DFT results

- zinc-blende CdTe, +2.25% equibiaxial strain in (111), other strain components zero: PET-OMat-S+D3(BJ) (machine-learned potential) strain energy 9.476 meV per atom, half-trace of the in-plane stress tensor (compression negative) 1.864 GPa
- PtCs2I6 [Fm-3m]: PBEsol polycrystalline Poisson's ratio ν (Hill average) 0.269, polycrystalline longitudinal sound velocity 1.836 km s⁻¹, polycrystalline shear wave velocity 1.032 km s⁻¹, θD from the mean sound velocity 100.0 K
- NbMo2CN2 [P3m1]: PET-OMat-S (machine-learned potential) (remark: without LO-TO splitting) ω_max(Γ) 695 1/cm
- InAlCdSe4 [I-4]: PET-OMAD-S (machine-learned potential) shear modulus (VRH average) 17.56 GPa, E_VRH 44.54 GPa, elastic stiffness constant C11 45.51 GPa, elastic stiffness constant C12 25.11 GPa, elastic stiffness constant C13 25.14 GPa, elastic stiffness constant C33 46.81 GPa
- RhCu3 [Pm-3m]: PBEsol atomic volume 12 Å^3/atom
- NbHf3C4 [Pm-3m]: PET-OMAD-S (machine-learned potential) atomic volume 12 Å^3/atom
- rock-salt ZrC [Fm-3m], +3% biaxial strain in the (001) plane: PBEsol lowest optical phonon frequency at Γ (imaginary shown as negative) 351.7 1/cm, 300 K lattice-scattering resistivity in the basal plane 21.77 μΩ cm, 300 K lattice-scattering resistivity along c 18.40 μΩ cm, electron-phonon interaction constant lambda 0.214, mean free path of electrons at 300 K 17.27 nm [observed: unstrained ZrC (cubic, Fm-3m): resistivity = 70 μΩ cm, resistivity = 43 μΩ cm (approximate)]
- CuPt-ordered InGaP2 [R3m]: PBEsol mh* (harmonic average over directions) 0.160 m_0, shear modulus (VRH average) 39.98 GPa, E_VRH 101.5 GPa, elastic stiffness constant C11 131.2 GPa, elastic stiffness constant C12 45.13 GPa
- wurtzite BAs [P63mc]: PBEsol lowest optical phonon frequency at Γ (imaginary shown as negative) 130.4 1/cm, average κL at 300 K 909.3 W m-1 K-1, 300 K lattice thermal conductivity (LTC) transverse to the c axis 983.1 W m-1 K-1, phonon thermal conductivity along the c-axis at 300 K 761.7 W m-1 K-1, κl,avg (300 K, no isotope scattering) 1030 W m-1 K-1 [observed: BAs (F-43m): thermal conductivity = 1320 W/(m K) (295 K), thermal conductivity = 2400 W/(m K) (295 K, nanosecond TDTR with no transducer); BAs (cubic, F-43m): thermal conductivity = 1300 W/(m K)]
- B2 AlRh [Pm-3m], at 6 GPa: LDA near-Fermi-level density of states (DOS, window half-width ≈ 0.2 eV) 0.252 states/eV per atom, average Fermi velocity 5.378 10⁵ m/s, shear modulus (VRH average) 114.0 GPa, E_VRH 297.3 GPa, elastic stiffness constant C11 370.3 GPa, elastic stiffness constant C12 195.2 GPa
- AlNaSi [P4/nmm], at 4 GPa: PBEsol lattice constant a 4.014 Å, c lattice constant 7.047 Å, ρ 2.284 g/cc, mean nearest-neighbor separation 2.666 Å, shortest Al–neighbor distance in the first coordination shell 2.524 Å, maximum first-shell bond length around aluminum 2.524 Å [observed: AlNaSi (P4/nmm) at ambient pressure: a = 4.135, c = 7.379 Å (diffraction)]
- L10 AlTi: PBE atomic volume 16 Å^3/atom